[DFT (LDA)] HfS (hafnium monosulfide) (I41md, no. 109): average volume per atom = 16.3 Å³/atom
[vdW-DF-cx] Y2N (I41/amd, no. 141): average volume per atom = 20.2 Å³/atom
[DFT (LDA)] PtS2Cl2 (C2/m, no. 12): average volume per atom = 19.6 Å³/atom
[hybrid DFT (HSE06)] SrRu2GaAs (I4mm, no. 107): average volume per atom = 19.3 Å³/atom
[hybrid DFT (HSE06)] Ba4CuPdO6 (C2/m, no. 12): average volume per atom = 17.2 Å³/atom
[MACE-MPA-0 (machine-learned potential)] tetragonal PbTiO3 (P4mm), +4.5% biaxial strain in the (110) plane (remark: doubtful: it relaxed to a cell whose proportions differ from the given one's by over 8%): average volume per atom = 15.5 Å³/atom [measured: unstrained PbTiO3 (P4mm): volume 12.67 Å³/atom (158 K, diffraction)]
[DFT (r2SCAN)] B4PAsSb2 (Amm2, no. 38): average volume per atom = 15.2 Å³/atom
[DFT-PBEsol] TaVSi4 (Cm, no. 8): average volume per atom = 14.7 Å³/atom
[AM05] TiAl3-type Pd3In (I4/mmm, no. 139), at 7.5 GPa: average volume per atom = 15.0 Å³/atom
[DFT (r2SCAN)] TlHfS2Cl (P21/m, no. 11): average volume per atom = 26.7 Å³/atom
[MS-PBEl] ScZnIn (F-43m, no. 216): average volume per atom = 21.5 Å³/atom
[MACE-MPA-0 (machine-learned potential)] Ba2LaSbO6 (C2/m, no. 12): average volume per atom = 16.6 Å³/atom
[DFT-PBEsol] AgAlO2 (P63/mmc), +2% biaxial strain in the (0001) plane: average volume per atom = 11.3 Å³/atom [measured: unstrained AgAlO2 (P63/mmc): volume 11.09 Å³/atom (diffraction)]
[DFT (r2SCAN)] HfTa2 (P-6m2, no. 187): average volume per atom = 19.3 Å³/atom
[DFT (LDA)] ZnCN2 (zinc cyanamide) (R-3m, no. 166): average volume per atom = 10.1 Å³/atom [measured: ZnCN2 (I-42d): volume 13.16 Å³/atom (293 K, diffraction)]
[DFT (r2SCAN)] HfTiRuZn (I4/mmm, no. 139): average volume per atom = 16.2 Å³/atom
[rVV10] Hf2ZrSSe5 (P3m1, no. 156): average volume per atom = 25.3 Å³/atom
[HSE06+D3] MgBr2 (magnesium bromide) (R-3m, no. 166): average volume per atom = 27.4 Å³/atom
[DFT (r2SCAN)] Rb2NaInF6 (I4/m, no. 87), +1.2% isotropic strain within the (110) plane (remark: doubtful): average volume per atom = 16.5 Å³/atom
[DFT-PBEsol] RhPtCu2Te8 (C2/m, no. 12): average volume per atom = 23.7 Å³/atom
[DFT (r2SCAN)] Mg2ZrS4 (C2/m, no. 12): average volume per atom = 23.0 Å³/atom
[MACE-MPA-0+D3(BJ) (machine-learned potential)] Lu2BiPO6 (R3m): average volume per atom = 16.5 Å³/atom
[HISS] WRu3Al2 (P4/mmm, no. 123): average volume per atom = 13.6 Å³/atom
[DFT-PBEsol] Mg2TiSnO6 (R3, no. 146): average volume per atom = 10.8 Å³/atom
[GAM] Ga3AlAs2Sb2 (R3m, no. 160), uniaxial strain ε = -2% along [1-100]: average volume per atom = 27.7 Å³/atom
[DFT (r2SCAN)] Y3PdMg2 (P4/mmm, no. 123): average volume per atom = 25.4 Å³/atom
[PET-OMat-S (machine-learned potential)] Sc2S3 (scandium(III) sulfide) (C2/m, no. 12), uniaxial strain ε = -2.25% along [010]: average volume per atom = 21.3 Å³/atom
[PET-MAD-S 1.6 (machine-learned potential)] Sr3MgN (Pm-3m, no. 221): average volume per atom = 30.4 Å³/atom
[MACE-MPA-0 (machine-learned potential)] Ru2Cu (I4/mmm, no. 139): average volume per atom = 13.3 Å³/atom
[PET-MAD-S 1.6 (machine-learned potential)] In5AlP4As2 (P3m1, no. 156): average volume per atom = 25.9 Å³/atom
[hybrid DFT (HSE06)] Ga3AlPN3 (Pm, no. 6), uniaxial strain ε = -0.8% along [100]: average volume per atom = 13.0 Å³/atom
[PET-OMat-S (machine-learned potential)] LaFeSb2 (P4/nmm) (remark: not the ground state): average volume per atom = 24.4 Å³/atom